Computed values

Crystal & Symmetry & Case & expt. & Method & Remark & Formation energy [eV per atom] \\
\hline
RbKLi2Cd2Te4 & C222 & - & - & hybrid DFT (HSE06) & - & -1.00 \\
rhombohedral PtZn$_2$Cu$_4$ & R3m, rhombohedral & - & - & hybrid DFT (HSE06) & doubtful: it includes the strain energy of another functional's geometry & -0.08 \\
orthorhombic SrRh$_2$SiGe & Fmm2, orthorhombic & Fmm2 ordered phase & - & hybrid DFT (HSE06) & doubtful: it includes the strain energy of another functional's geometry & -1.00 \\
tetragonal TiCrN & P4/nmm, tetragonal & - & - & RPA@PBEsol & doubtful: it includes the strain energy of another functional's geometry & -1.13 \\
NpPSe & P4/nmm & - & - & DFT (r2SCAN) & - & -1.40 \\
Sn3ZrO & Pm-3m & - & - & DFT (r2SCAN) & - & -0.35 \\
hexagonal ZnS & P6$_3$/mmc, hexagonal & - & ZnS (sphalerite, F-43m): formation enthalpy -206.9 kJ/mol (298 K) & DFT (r2SCAN) & - & -0.74 \\
Fe5Ni6Al & Immm & - & - & BEEF-vdW & doubtful: it includes the strain energy of another functional's geometry & -0.13 \\
cubic TiRuRhTl & F$\bar{4}$3m, cubic & - & - & WC & doubtful: it includes the strain energy of another functional's geometry & -0.27 \\
HfVNb2N2 & Amm2 & - & - & DFT (r2SCAN) & - & -1.05 \\
cubic RuNiCoGa & F$\bar{4}$3m, cubic & - & - & hybrid DFT (HSE06) & - & -0.19 \\
tetragonal AgHgPS$_4$ & I$\bar{4}$, tetragonal & - & - & DFT (PBEsol) & - & -0.23 \\
cubic MgLaYAl & P$\bar{4}$3m, cubic & - & - & DFT (r2SCAN) & - & -0.29 \\
trigonal BaRhO$_6$Br & P312, trigonal & - & - & hybrid DFT (HSE06) & - & -0.82 \\
rhombohedral Mg$_4$SnS$_3$Te$_2$ & R3m, rhombohedral & - & - & optB88-vdW & doubtful: it includes the strain energy of another functional's geometry & -1.14 \\
KNaLiAu3P2 & R3m, no. 160 & - & - & PET-MAD-S 1.6+D3(BJ) (machine-learned potential) & - & -0.48 \\
RuIrCo6 & Pmm2 & - & - & DFT (r2SCAN) & doubtful: it includes the strain energy of another functional's geometry & 0.11 \\
monoclinic Lu$_2$W$_2$C$_3$ & C2/m, monoclinic & - & - & DFT (r2SCAN) & - & -0.46 \\
trigonal Ti$_2$SnSe$_6$ & P$\bar{3}$1m, trigonal & - & - & DFT-LDA & doubtful: it includes the strain energy of another functional's geometry & -0.79 \\
hexagonal AgZr$_3$C$_2$ & P6$_3$/mmc, hexagonal & - & - & DFT (PBEsol) & - & -0.68 \\
ZrNb2SiC4 & P3m1 & - & - & hybrid DFT (HSE06) & doubtful: it includes the strain energy of another functional's geometry & -0.05 \\
monoclinic Zr$_2$Ni$_7$ & C2/m, monoclinic & - & formation enthalpy -366 kJ/mol (by direct synthesis calorimetry) & OFR2 & doubtful: it includes the strain energy of another functional's geometry & -0.44 \\
Pb4Cu4TeSSe4 & #2 & - & - & DFT-LDA & doubtful: it includes the strain energy of another functional's geometry & -0.24 \\
cubic Pb$_2$CoPO$_6$ & Fm$\bar{3}$m, cubic & - & - & DFT (r2SCAN) & - & -1.38 \\